{"formula": "Pb4SiGe5", "sg": "Cm", "xc": "BEEF-vdW", "V/N [Å3/atom]": 31.3}
{"formula": "indium oxide", "sg": "R3m", "xc": "r2SCAN meta-GGA", "V/N [Å3/atom]": 13.4, "expt.": "In2O3 (R-3c): volume 12.61 Å³/atom (diffraction)"}
{"formula": "rocksalt cadmium sulfide", "sg": "Fm-3m", "case": "biaxially strained by +1% in the (110) plane", "xc": "HSE06 hybrid DFT", "V/N [Å3/atom]": 20.5, "expt.": "unstrained CdS (F-43m): volume 24.81 Å³/atom (diffraction)"}
{"formula": "B2 AlCo", "sg": "Pm-3m", "xc": "EAM (force field)", "V/N [Å3/atom]": 13.1}
{"formula": "ZrGaSi2", "sg": "I4/mmm", "xc": "PET-OMAD-S (machine-learned potential)", "V/N [Å3/atom]": 15.7}
{"formula": "NiNb2", "sg": "I4/mcm", "xc": "PET-OMat-S (machine-learned potential)", "V/N [Å3/atom]": 15.8}
{"formula": "Pb3Si2C3", "sg": "Fmm2", "xc": "TM", "V/N [Å3/atom]": 19.2}
{"formula": "FeOsP4", "sg": "P2/m", "xc": "HSE06 hybrid DFT", "V/N [Å3/atom]": 13.5}
{"formula": "GeSi2", "sg": "P3m1", "case": "[0001] axis strained uniaxially by -1.2%", "xc": "GFN1-xTB (tight binding)", "V/N [Å3/atom]": 22.6}
{"formula": "Au2RaCl6", "sg": "Immm", "xc": "HSEsol", "V/N [Å3/atom]": 27.6}
{"formula": "wurtzite zinc sulfide", "case": "biaxially strained by +1% in the (10-10) plane", "xc": "DFT (PBEsol)", "V/N [Å3/atom]": 19.4, "expt.": "unstrained ZnS (P63mc): volume 19.81 Å³/atom (diffraction)"}
{"formula": "PdSr2", "sg": "Fm-3m", "xc": "DFT-LDA", "V/N [Å3/atom]": 30.8}
{"formula": "WTaGe2Si2", "sg": "Amm2", "xc": "OFR2", "V/N [Å3/atom]": 14.7}
{"formula": "Pt8Ta", "sg": "I4/mmm", "xc": "vdW-DF2", "V/N [Å3/atom]": 17.3}
{"formula": "Ge", "sg": "P43212", "xc": "DFT-LDA", "V/N [Å3/atom]": 19.8, "expt.": "volume 20.45 Å³/atom (diffraction)"}
{"formula": "ordered Cd1.5Zn0.5In", "sg": "P4/mmm", "xc": "DFT (PBEsol)", "V/N [Å3/atom]": 21.3}
{"formula": "InRhIrTi", "sg": "I-4m2", "case": "biaxially strained by +1% in the (001) plane", "xc": "SCAN+rVV10", "V/N [Å3/atom]": 15.4}
{"formula": "Mg2NbO3", "sg": "C2/m", "xc": "DFT (PBEsol)", "remark": "doubtful: it relaxed to a cell whose proportions differ from the given one's by over 8%", "V/N [Å3/atom]": 9.9}
{"formula": "2H-WSe2", "sg": "P63/mmc", "xc": "HSE06+D3", "V/N [Å3/atom]": 20.2, "expt.": "volume 20.15 Å³/atom (diffraction)"}
{"formula": "In2B3P4As", "sg": "R3m", "xc": "r2SCAN meta-GGA", "V/N [Å3/atom]": 16.6}
{"formula": "CoNiTa4", "sg": "I422", "xc": "BEEF-vdW", "V/N [Å3/atom]": 15.7}
{"formula": "Hf2Ge", "sg": "I4/mcm", "case": "+1% uniaxial strain along [110]", "xc": "DFT (PBEsol)", "V/N [Å3/atom]": 18.9}
{"formula": "ruthenium tetroxide", "sg": "C2/c", "case": "at a pressure of 3 GPa", "xc": "r²SCAN+D3(BJ)", "V/N [Å3/atom]": 13.0}
{"formula": "AgSr2LiO4", "sg": "P4/mmm", "case": "[001] axis strained uniaxially by +1.5%", "xc": "HSE06 hybrid DFT", "V/N [Å3/atom]": 14.0}
{"formula": "RbCsTe", "sg": "P4/nmm", "case": "biaxially strained by -3% in the (001) plane", "xc": "PBEsol+D3(BJ)-ATM", "V/N [Å3/atom]": 48.5}
{"formula": "ordered Sn0.25Si0.25Ge0.5", "sg": "R3m", "case": "biaxially strained by +1.5% in the (0001) plane", "xc": "SevenNet-l3i5 (machine-learned potential)", "V/N [Å3/atom]": 25.7}
{"formula": "Rb2Au6SiGe", "sg": "R3m", "xc": "DFT-LDA", "V/N [Å3/atom]": 22.7}
{"formula": "Ni6VTi", "sg": "Cmmm", "xc": "SOGGA", "V/N [Å3/atom]": 11.0}
{"formula": "Cd2PbRb2Se4", "sg": "C2/m", "case": "[010] axis strained uniaxially by +2%", "xc": "WC", "V/N [Å3/atom]": 30.2}
{"formula": "ordered Cu2ZnSi0.5Ge0.5S4", "sg": "Pm", "xc": "HISS", "V/N [Å3/atom]": 18.4}
{"formula": "arsenic triselenide", "sg": "P-3m1", "case": "biaxially strained by +2.4% in the (0001) plane", "xc": "HSE06+D3", "V/N [Å3/atom]": 23.9, "expt.": "unstrained As2Se3 (P21/c): volume 25.93 Å³/atom (diffraction)"}
{"formula": "rutile tantalum dioxide", "xc": "DFT (PBEsol)", "V/N [Å3/atom]": 11.6, "expt.": "TaO2 (I41/a): volume 11.31 Å³/atom (diffraction)"}